Calculated properties

[optB86b-vdW] α-elemental gadolinium: volume = 31.4 Å³ per atom [experiment: volume 33.05 Å³/atom (106 K, diffraction)]
[r²SCAN] cubic AuGa2 (Fm-3m, No. 225): energy of formation = -0.22 eV per atom
[revPBE+D3] monoclinic molybdenum(IV) oxide (P21/c, No. 14): spin moment of Mo = 0.00 μB
[PBE0] trigonal SrBi2O6 (P-31m, No. 162): volume = 15.9 Å³ per atom [experiment: volume 15.77 Å³/atom (diffraction)]
[r2SCAN+D3] 6H-B Ba3NiSb2O9: calculated band gap = 1.21 eV
[vdW-DF-cx] wurtzite zinc(II) sulfide: energy of formation = -0.83 eV per atom [experiment: ZnS (F-43m): formation enthalpy -205.98 kJ/mol (298 K, more stable of two crystalline forms)]
[revTPSS] tetragonal pentamolybdenum trisilicide: lattice constant a = 9.618 Å, lattice constant c = 4.873 Å [experiment: a = 9.648, c = 4.91 Å (W5Si3 type)]
[r2SCAN0] lacunar spinel GaV4S8 (F-43m, No. 216): spin moment of V = 1.73 μB [experiment: GaV4S8 (R3m): ordered moment 0.3 μB (for V, the larger of two sites' moments, at 1.5 K, by neutron diffraction, on a powder)]
[r²SCAN] tetragonal Rh2VSn (I4/mmm, No. 139): energy of formation = -0.49 eV per atom
[B3LYP] α-samarium metal (R-3m, No. 166) (remark: 4f moments left out): net moment = 0.00 μB per atom
[RPBE] 3R-copper indium oxide (remark: without LO-TO splitting): top optical phonon = 603 cm⁻¹ [experiment: highest zone-centre phonon 678 cm⁻¹ (3-layer polytype, powder, Raman)]
[GGA-PBEsol] BaMgF4 (Cmc21): lattice constant a = 4.091 Å, lattice constant b = 14.568 Å, lattice constant c = 5.823 Å [experiment: a = 4.127, b = 14.514, c = 5.82 Å (250 K, diffraction, on the paper's own axes)]
[B3LYP] orthorhombic potassium triniobate (Cmcm, No. 63), on the r2SCAN structure: calculated band gap = 4.45 eV [experiment: optical gap 3.7 eV (at an unstated temperature, on a powder)]
[vdW-DF-cx] Cs2Cd3Te4 (Ibam): volume = 37.3 Å³ per atom [experiment: volume 37.08 Å³/atom (diffraction)]
[PBE0] rock salt ytterbium(II) selenide: calculated least direct gap = 2.21 eV
[HSE06+D3] orthorhombic barium zinc fluoride (Cmc21, No. 36): lattice constant a = 4.174 Å, lattice constant b = 14.529 Å, lattice constant c = 5.829 Å [experiment: a = 4.194, b = 14.539, c = 5.84 Å (150 K, diffraction, on the paper's own axes)]
[G0W0@r2SCAN, plus r2SCAN's shift by spin-orbit coupling] tetragonal bismuth oxyselenide (I4/mmm, No. 139), on the r2SCAN structure: calculated least direct gap = 1.69 eV
[BEEF-vdW] caesium silver bismuth chloride double perovskite (Fm-3m, No. 225): lattice constant a = 11.103 Å [experiment: a = 10.777 Å (double perovskite)]
[DFT-LDA] monoclinic Tl3CuNb2Se12 (P21/c, No. 14): lattice constant a = 9.334 Å, lattice constant b = 12.913 Å, lattice constant c = 16.519 Å, cell angle β = 117.81 degrees
[revPBE+D3] rutile magnesium difluoride: static permittivity = 5.5 [experiment: static permittivity 5.5]
[AM05] trigonal Pd2In3 (P-3m1, No. 164): energy of formation = -0.50 eV per atom [experiment: formation enthalpy -276.1 kJ/mol (powder, 320 K, tin solution calorimetry)]
[AM05] monoclinic lanthanum(III) phosphate (P21/c, No. 14): bulk modulus = 107 GPa [experiment: bulk modulus 117 GPa (polycrystal)]
[HSE] monoclinic Bi4O3(BO3)2 (P21/c, No. 14): calculated band gap = 4.09 eV [experiment: band gap 3.02 eV]
[PBE+U] Cr2N (P-31m) (remark: in its own antiferromagnetic order): net moment = 0.00 μB per atom